DFT results

r2SCAN gives a 2D form of SnSSe a hole effective mass (harmonic mean over directions) of 0.399 m₀.
PBE gives NbTaP$_{2}$ (P$\bar{6}$m2) a Debye temperature (elastic) of 487.2 K.
PBE gives Ag$_{2}$Ir$_{3}$Ru$_{5}$ (Cmmm) a density of states within about 0.2 eV of the Fermi energy of 1.274 states/eV per atom, a spin polarization ratio near the Fermi energy of -0.07 % and a largest local magnetic moment (spin contribution) of 0.552 μB.
HSE06@PBE gives SrMgSe2 (R-3m) (-1.5% biaxial strain in the (0001) plane) a calculated minimum direct band gap of 3.479 eV.
In the lab, unstrained CdS (hawleyite, F-43m) shows a refractive index of 2.5 (at 589 nm). In the lab, unstrained CdS (zincblende, F-43m) shows an electronic permittivity of 5.27. PBE predicts that zinc-blende CdS (F-43m) (+0.75% biaxial strain in the (111) plane) (remark: doubtful) has a mean high-frequency relative permittivity of 6.268 and a static refractive index n(0) averaged over directions of 2.504.
PBEsol predicts that Ni2Au2In3Sn3 (P3m1) has a volume per atom of 20.5 A^3/atom.
Measurements on unstrained TaCu3Se4 (P-43m) find a = 5.654 Å (powder). r2SCAN gives sulvanite-type TaCu$_{3}$Se$_{4}$ (P$\bar{4}$3m) (+1.6% uniaxial strain along [111]) an a-axis length of 5.681 Å, a ρ of 6.227 g/cm³, an average nearest-neighbour interatomic distance of 2.443 Å, a shortest Se–X distance (X in the first shell) of 2.442 Å, a longest Se bond length in the first coordination shell of 2.464 Å and a mean lateral strain ε$_{lat}$ of -0.420 %.
r2SCAN predicts that NbZrSi$_{2}$ (Pmmm) has a ρ of 5.915 g/cm³, an average nearest-neighbour interatomic distance of 2.666 Å, an a-axis length of 3.737 Å, a cell parameter along the b axis of 3.803 Å, a lattice constant c of 4.747 Å and an average nearest-neighbor distance at the 12-coordinate Nb site of 2.909 Å.
PBE0@PBE gives a 2D form of CdI$_{2}$ an electron affinity of 3.32 eV.
HSEsol gives Cr$_{2}$OSCl$_{2}$ (Pmm2) (on the lattice of Cr2OSBr2) a largest local magnetic moment (spin contribution) of 3.116 μB.
TPSS gives Ti$_{2}$Hf$_{2}$C$_{3}$N (R3m) a calculated band gap of 0.00 eV.
PBE+U gives KAgV2O6 (C2/c) an a-axis length of 10.93 Å, a cell parameter along the b axis of 10.30 Å, a lattice constant c of 5.948 Å and an interaxial angle β in the conventional cell of 105.5 deg.
SevenNet-l3i5 (machine-learned potential) predicts that Li$_{3}$SbTe$_{3}$S (R3m) has a compression modulus of 11 GPa.
LDA predicts that NiCo$_{4}$Fe$_{5}$ (P4/mmm) (on the lattice of Fe5Co4Pt) has a calculated band gap of 0.00 eV.
PBEsol gives gamma′-Co$_{3}$Ti a density of states within about 0.2 eV of the Fermi energy of 1.323 states/eV per atom, a mean Fermi velocity ⟨v$_{F}$⟩ of 2.307 10⁵ m/s and a largest local magnetic moment (spin contribution) of 0.915 μB.
PET-OMat-S (machine-learned potential) gives Sc4In3N7 (Cm) a volume per atom of 12.2 A^3/atom.
r2SCAN gives Ti$_{3}$NbHf$_{2}$C$_{6}$ (C2/m) (-3.6% biaxial strain in the (001) plane) a volume per atom of 10.5 A^3/atom.
SevenNet-l3i5 (machine-learned potential) predicts that Hg$_{2}$SSe (P3m1) has an elastic stiffness constant C$_{44}$ of 10.98 GPa.
PBE gives Ti2ZrTaSi4 (Pm) a formation energy from the elements of -0.72 eV atom⁻¹.
RPBE gives hcp Ni (remark: doubtful) a mean Fermi velocity ⟨v$_{F}$⟩ of 1.877 10⁵ m/s.
LDA (VWN) predicts that NbZr$_{2}$HfO$_{8}$ (P$\bar{4}$m2) (remark: doubtful) has a density of states within about 0.4 eV of the Fermi energy of 0.252 states/eV per atom.
In experiments on Nb6C5 (phase not stated), the band gap is 0 eV (a metal, no gap). PBEsol predicts that monoclinic Nb6C5 (C2/m) has a calculated band gap of 0.00 eV.
revPBE gives L11 CuPt (remark: doubtful: it includes the strain energy of another functional's geometry) a formation energy from the elements of -0.16 eV atom⁻¹.
r2SCAN predicts that SnNa$_{4}$O$_{3}$ (Cc) has a formation energy from the elements of -1.58 eV atom⁻¹.